PET-OMAD-S+D3(BJ) (machine-learned potential) predicts that β-N4Si3 (P63/m, #176) ([0001] axis strained uniaxially by +1.5%) (remark: without LO-TO splitting) has a highest optical phonon frequency at Γ of 1027 cm-1. Experimentally, unstrained N4Si3 (beta, P63/m) has a highest zone-centre phonon of 1045 cm⁻¹ (ceramic, 300 K, micro-Raman). rev-vdW-DF2 gives trigonal Ga4GeTe7 (P-3m1, #164) a mass per unit volume of 6.395 g/cc, a mean nearest-neighbour (NN) spacing of 2.817 Å, a unit-cell parameter a of 4.100 Å, a c of 22.20 Å and a ⟨d⟩ from the Ga site to its 6 NNs of 2.892 Å. LAK gives Fe2CoPtNi4 (Pmmm) (+2.25% shear strain between [100] and [010]) a density of states within about 0.2 eV of the Fermi energy of 0.325 states/eV per atom, a spin polarization P close to the Fermi level of -25.23 % and a max. atomic spin moment m_s of 3.211 μB. DFT (PBEsol) predicts that orthorhombic perovskite BaO3Ti (biaxial ε_∥ = +1%, (001) plane) has a strain energy per atom of 2.477 meV/atom and an average in-plane stress (σ_xx + σ_yy)/2 (tensile > 0) of 3.373 GPa. PBE+D3(BJ) predicts that trigonal ordered WSe1.75Te0.25 (P3m1, #156) (biaxial ε_∥ = -4.5%, (0001) plane) has a harmonic average of the effective mass of holes over crystal directions of 0.619 m_0, a strain energy per atom of 64.64 meV/atom and an average in-plane stress (σ_xx + σ_yy)/2 (tensile > 0) of -12.21 GPa. CHGNet 0.3.0 (machine-learned potential) gives tetragonal ordered Mg0.5Zn0.5Cu3 (P4/mmm, #123) (biaxial ε_∥ = -1.6%, (110) plane) a strain energy per atom of 2.799 meV/atom and an average in-plane stress (σ_xx + σ_yy)/2 (tensile > 0) of -2.107 GPa. SevenNet-l3i5 (machine-learned potential) predicts that wurtzite HgTe ((11-20)-plane biaxial strain: +2.4%, cell clamped out of plane) has a strain energy per atom of 9.635 meV/atom and an average in-plane stress (σ_xx + σ_yy)/2 (tensile > 0) of 1.655 GPa. HSE06@PBE predicts that hexagonal Ba2H3NS6 (P-62m, #189) has a calculated lowest direct bandgap of 1.716 eV. MS2 gives orthorhombic ordered Sn0.5Ge0.5TiO4 (Pmmm, #47) ([001] axis strained uniaxially by -0.8%) (remark: doubtful: it includes the strain energy of another functional's geometry) a strain energy per atom of 1.388 meV/atom. DFT (PBE) predicts that rhombohedral Mg2O6SiZr (R3, #146) (remark: doubtful) has a harmonic average of the effective mass of holes over crystal directions of 2.618 m_0. DFT-LDA gives tetragonal Co2MnO4 (I41/amd, #141) a total magnetic moment per atom of 0.0 μ_B/atom. Experimentally, Co2MnO4 (spinel, Fd-3m) has a saturation moment per atom of 0.014 μB. rev-vdW-DF2 predicts that trigonal Hf2SSe5Zr (P3m1, #156) (biaxial ε_∥ = +1.5%, (0001) plane) has a calculated electronic band gap of 0.3 eV. DFT-LDA predicts that Na3LiI4 (P-43m) has an average volume per atom of 38 A^3/atom. DFT (PBEsol) gives orthorhombic Co3NiSi8 (Cmmm, #65) (biaxial ε_∥ = +1.6%, (001) plane) a unit-cell parameter a of 7.639 Å, a b of 10.82 Å, a c of 3.714 Å, a mass per unit volume of 4.977 g/cc, a mean nearest-neighbour (NN) spacing of 2.307 Å and a minimum distance from Ni to its nearest neighbors of 2.329 Å. HSE06@PBE gives trigonal ordered Cd0.5Zn0.5S0.5Se0.5 (P3m1, #156) (at 2 GPa) a calculated lowest direct bandgap of 1.599 eV. When Cd0.5Zn0.5S0.5Se0.5 (wurtzite, P63mc) is measured, the band gap is 2.43 eV (film, 300 K, optical transmission). DFT (PBE) gives monoclinic O6Si2Zr (C2, #5) an average volume per atom of 16 A^3/atom. DFT (PBE) predicts that Mn4FeC2 (P1) has an average volume per atom of 9 A^3/atom. SCAN gives orthorhombic As2Cs2Sn (Ibam, #72) a harmonic average of the effective mass of holes over crystal directions of 1.008 m_0. DFT (PBE) gives OZn a m_e* of 0.14 m_0. Measurements on it find an electron mass of 0.28 m_e (wurtzite, isotropic). r2SCAN meta-GGA gives tetragonal AlLa2MnO6 (P4/mmm, #123) (at 12 GPa) a density of states within about 0.2 eV of the Fermi energy of 0.082 states/eV per atom. SevenNet-0 (machine-learned potential) predicts that tetragonal BaFe2HfSi2 (P4mm, #99) ((100)-plane biaxial strain: +1.6%, cell clamped out of plane) has a strain energy per atom of 3.741 meV/atom and an average in-plane stress (σ_xx + σ_yy)/2 (tensile > 0) of 1.884 GPa. DFT (PBEsol) gives tetragonal ordered GaP0.5Sb0.5 (P-4m2, #115) (biaxial ε_∥ = +1%, (001) plane) a unit-cell parameter a of 4.119 Å, a c of 5.742 Å, a mass per unit volume of 4.980 g/cc, a mean nearest-neighbour (NN) spacing of 2.470 Å, a minimum distance from Ga to its nearest neighbors of 2.427 Å and a first-shell Ga bond distance (max.) of 2.600 Å. DFT (PBE) gives trigonal ordered Cd0.25Zn0.75S0.5Se0.5 (P3m1, #156) (biaxial ε_∥ = -1.2%, (0001) plane) (remark: without LO-TO splitting) a highest optical phonon frequency at Γ of 308 cm-1. PET-OMat-S (machine-learned potential) gives monoclinic SSe3Sn7Te3 (Cm, #8) an average volume per atom of 30 A^3/atom. r2SCAN meta-GGA predicts that ScCuSTe (Pmm2) has an average volume per atom of 22 A^3/atom. DFT (PBE) gives monoclinic GaInS3 (C2/m, #12) (biaxial ε_∥ = +2%, (100) plane) (remark: doubtful) a harmonic average of the effective mass of holes over crystal directions of 1.046 m_0. PET-MAD-S 1.6+D3(BJ) (machine-learned potential) predicts that rhombohedral CdF2I2Sr (R-3m, #166) has a formation energy per atom of -2.5 eV per atom. SevenNet-0 (machine-learned potential) predicts that InN has an average volume per atom of 16 A^3/atom. Experiment gives InN (P63mc) a volume of 15.39 Å³/atom (diffraction). PBE+D3(BJ) predicts that CsCu2Br3 (Cmcm) (-0.5% uniaxial strain along [010]) has a m_e* of 0.32 m_0. DFT-LDA gives tetragonal ordered GeHf0.5Ti0.5O3 (I4mm, #107) (at 6 GPa) a harmonic average of the effective mass of holes over crystal directions of 0.601 m_0. DFT (PBEsol) gives w-BN (P63mc) (-1% uniaxial strain along [11-20]) a lowest optical phonon frequency at Γ (imaginary shown as negative) of 468.0 cm-1 and an average high-frequency dielectric constant of 4.640. When unstrained BN (phase not stated) is measured, the electronic permittivity is 4.5 (optical dielectric constant). MACE-MPA-0 (machine-learned potential) predicts that trigonal AlAs5BiGa5 (P3m1, #156) has a lowest optical phonon frequency at Γ (imaginary shown as negative) of 27.42 cm-1.